hexagonal NaZnGe in P-6m2 by DFT-r2SCAN → density ρ 4.61 g/cc, decomposition energy ΔEd (compound minus competing phases) 26 meV/atom, cohesive energy 2.28 eV/atom, D(EF) 0.18 per eV per atom
triclinic Pb5Ti5O14 in P1 by r²SCAN+U → calculated electronic band gap 0.91 eV
Gd2AgSi3 in Imm2 by r²SCAN+rVV10 → net spin moment 0.00 μB per atom
L12 LaSn3 in Pm-3m by r²SCAN+rVV10 → elongation of the Wulff shape 1, flatness of the Wulff polyhedron 1, Wulff area fraction of the main facet family 53 %, surface energy weighted by Wulff facet area fractions 0.751 J/m^2, nanoparticle formation energy (size 5 nm) -0.450 eV/atom, degree of sphericity of the equilibrium crystal habit 0.94
rhombohedral Zr3NbC4 in R-3m, (01-18)-oriented surface by DFT-r2SCAN (remark: on (01−18), O next to Zr, H to C) → r2SCAN energy of H2O fragments coadsorbed on neighboring sites -1.17 eV
orthorhombic Zr4CuN2 in Cmcm by DFT-r2SCAN → density ρ 7.08 g/cc, decomposition energy ΔEd (compound minus competing phases) -6 meV/atom, cohesive energy 6.42 eV/atom, D(EF) 0.40 per eV per atom
K2Pt(IO3)6 in R-3 by DFT-r2SCAN → density ρ 5.28 g/cc, decomposition energy ΔEd (compound minus competing phases) -27 meV/atom, cohesive energy 3.04 eV/atom
trigonal Zr8H in P3m1, nonmagnetic calculation by DFT-r2SCAN → formation enthalpy -0.05 eV/atom
brannerite-type zinc metavanadate by DFT-r2SCAN → density ρ 4.36 g/cc, decomposition energy ΔEd (compound minus competing phases) 5 meV/atom, cohesive energy 5.43 eV/atom; vs lab value: ZnV2O6 (C2): density = 4.38 g/cm³ (single crystal, X-ray density)
orthorhombic Ti3VO8 in C222 by r²SCAN+U+rVV10 (remark: the magnetic order is undecided) → site magnetic moment (max.) 0.77 Bohr magnetons, magnetic polarization J 0.09 T, energy of the lowest non-ferromagnetic order relative to the ferromagnetic state 0.0 meV per magnetic atom
monoclinic Ba2LaBiO6 in C2/m by DFT-r2SCAN → density ρ 7.00 g/cc, decomposition energy ΔEd (compound minus competing phases) -65 meV/atom, cohesive energy 5.33 eV/atom
tetragonal Sr5Ga2Bi in I4/mcm by r²SCAN+rVV10 → net spin moment 0.29 μB per atom
tetragonal Ti2Zn3 in P4/m, (121)-oriented surface by DFT-r2SCAN → E_surf 1.65 J/m^2
orthorhombic CaNb2O4 in Pbcm by a hybrid's calculation of manganese's light (HSE06 ΔSCF on r²SCAN+U's structure, scaled to measurement) → luminescence energy of divalent manganese 1.872 eV
TaIrSi in Pnma by DFT-r2SCAN → formation enthalpy -0.88 eV/atom
orthorhombic Sc3Sb2Te in Immm by DFT-r2SCAN → mean atomic volume 25.5 A^3/atom
rhombohedral Y4TeS2 in R-3m by r²SCAN+D4 → mean atomic volume 25.4 A^3/atom
cubic Cd3BeSe4 in P-43m by r²SCAN+rVV10 → mean atomic volume 25.1 A^3/atom
MnHf7Zr8O32 in Fmm2 by DFT-r2SCAN (remark: the magnetic order is undecided) → net spin moment 0.06 μB per atom
Heusler Ni2MnGe, (110)-oriented surface by DFT-r2SCAN (remark: on (110), N next to Mn, H to Mn and Ni) → DFT-r2SCAN reaction barrier for NH3 dissociation from the adsorbed molecular precursor 1.24 eV, dissociative adsorption barrier of gas-phase NH3 (r2SCAN) 0.37 eV, transition-state energy ETS for dissociative adsorption of NH3 (r²SCAN) 0.372 eV
triclinic Ba4AuSn11O16 in P1 by DFT-r2SCAN → net spin moment 0.00 μB per atom
monoclinic Hf6C5 in C2/m, (131)-oriented surface by DFT-r2SCAN → E_surf 2.00 J/m^2
trigonal SrCa2P2 in P-3m1 by DFT-HSE06 → formation enthalpy -1.25 eV/atom
hexagonal ScNiIn in P-62m by DFT-r2SCAN → net spin moment 0.00 μB per atom